Calculated properties

Compound  Symmetry  Case  Theory  Remark  Computed bandgap energy [eV]  measured
sulvanite Cu3TaS4  -  -  DFT-HSE06  -  3.0  optical gap = 2.7 eV (at an unstated temperature, by optical absorption)
Ta4WS10  -  two-dimensional (2D) nanosheet  r²SCAN+SOC  -  0.0  -
GaAl2Sb3  P3m1  +1.6% biaxial strain in the (10-10) plane  WC  -  0.3  -
KNbO3  P4mm  -1.5% uniaxial strain along [110]  DFT-HSE06  -  2.9  -
BaPbNb2O6  P4/mmm  P4/mmm order with 33% unlike pairs  DFT-PBE  -  0.0  -
ScAl3N4  P3m1  -  AM05  -  3.0  -
PbSnSSe  R3m  -  HSE06@PBE  doubtful: the step to a band edge, which was taken from another method's bands, may not hold here  0.0  -
WHfTe4  -  sheet  DFT-r2SCAN  -  0.0  -
ZrSSe  P3m1  -  GW (G0W0@PBE)  -  1.1  ZrSSe (alloy, P-3m1): band gap = 1.32 eV (optical absorption)
half-Heusler TiNiSn  -  +2.25% biaxial strain in the (001) plane, other dimensions held  GW (G0W0@PBE)  -  0.6  -
GaAl3N4  Pm  -  PBE0@PBE  -  5.4  Al0.75Ga0.25N (alloy, wurtzite, P63mc): band gap = 5.25 eV (film, 300 K, deep-UV photoluminescence)
HfZrVN3  P-3m1  -  DFT-PBE  -  0.0  -
ScAlN2  P-6m2  +4.5% shear strain between [1-100] and [0001]  DFT (LDA)  -  1.6  -
Al2PSb  R3m  +3.6% shear strain between [1-100] and [11-20]  GW (G0W0@PBE)  -  0.9  -
Ti3HfCN3  R3m  -  AM05  -  0.0  -
rock-salt ZrO  Fm-3m  -  DFT-PBE  -  0.0  -
TiNbI8  C2  -  PBE+D3(BJ)  -  0.0  -
SnSi2  C2/m  on the lattice of GeSi2  DFT-r2SCAN  -  0.0  -
Ca2ZnN2  I4/mmm  -  GLLB-SC  -  2.4  band gap = 1.6 eV (crystalline Ca2ZnN2, powder)
Rb2KFeF6  Fm-3m  -  DFT-r2SCAN  -  2.7  -
Hf3Zr2C4N  Cm  -  DFT-PBE  -  0.0  -
Bi2O2Se  I4/mmm  -  GW (G0W0@PBE)  -  0.9  -
SiGe  R-3m  -  DFT-PBE  -  0.4  Si0.5Ge0.5 (alloy, amorphous): optical gap = 1.45 eV (film, hydrogenated a-Si,Ge:H, about 50 at.% Ge, glow discharge, Tauc plot)
WMoS4  P-3m1  -  DFT (LDA)  -  0.8  WMoS4 (alloy, P63/mmc): band gap = 1.4 eV (photoluminescence at ambient conditions)
LiCa2LuTi4O12  I4/mmm  at 4 GPa  B3LYP  -  3.8  -
CaPt5  P6/mmm  -2% biaxial strain in the (11-20) plane  DFT-r2SCAN  -  0.0  -
Ge2SiN4  I-42d  -0.75% biaxial strain in the (100) plane  HSE06@PBE  -  4.2  -
Ga3Sc2AlPN5  P3  +4.5% biaxial strain in the (11-20) plane  GW (G0W0@PBE)  -  3.0  -
Na2Ga2Se3Te  P3m1  -  PBE+D3(BJ)  -  0.0  -
CaLa2TiO6  R-3  -  DFT-HSE06  -  4.9  -
Sb2PCl2I  -  two-dimensional (2D) nanosheet  DFT-HSE06  -  1.5  -
Ta2N  P-3m1  -2.4% uniaxial strain along [0001]  DFT-PBEsol  -  0.0  unstrained Ta2N (hexagonal, P63/mmc): band gap = 0 eV (metallic, no gap)